Crystal  Space group  Case  Theory  Remark  Result  observed
InAlGa2O6  Cm  -  DFT (LDA)  -  theoretical band gap 2.03 eV  -
rhombohedral LaScBiAlO6  R3, No. 146  -2.4% [1-100] uniaxial strain  DFT (PBE)  -  strain energy 4.633 meV per atom; uniaxial stress σ (positive in tension) -4.500 GPa  -
rhombohedral In2Al3P4As  R3m, No. 160  -  DFT (PBEsol)  without LO-TO splitting  highest optical phonon frequency at Γ 455 cm^-1  -
orthorhombic La4N2S3  Pnnm, No. 58  -  DFT (PBE)  -  a-axis length 6.805 angstrom; lattice parameter b 15.59 angstrom; cell length c 4.082 angstrom; density 5.213 g/cm3; average nearest-neighbor distance ⟨dNN⟩ 2.576 angstrom  a = 6.42, b = 15.814, c = 4.099 Å (single crystal, single-crystal X-ray diffraction, on the paper's own axes)
K2CdSe2O6  R-3m  on the lattice of Rb2CdSe2O6  DFT (PBEsol)  -  average nearest-neighbor distance ⟨dNN⟩ 1.994 angstrom; average distance from the K site to its 9 nearest neighbors 3.034 angstrom  -
orthorhombic CdGeAs2  Aem2, No. 39  -0.8% isotropic strain within the (100) plane  DFT (PBEsol)  -  V/N 24.9 Å³ per atom  -
orthorhombic Sr2Mn2O5  Pbam, No. 55  ferromagnetic  PBEsol+U  -  V/N 12.7 Å³ per atom  Sr2Mn2O5 (Pbam): volume = 12.58 Å³/atom (diffraction)
trigonal MgZnPI  P3m1, No. 156  +1.6% isotropic strain within the (0001) plane  AM05  -  strain energy 4.557 meV per atom; half-trace of the in-plane stress tensor (compression negative) 1.466 GPa  -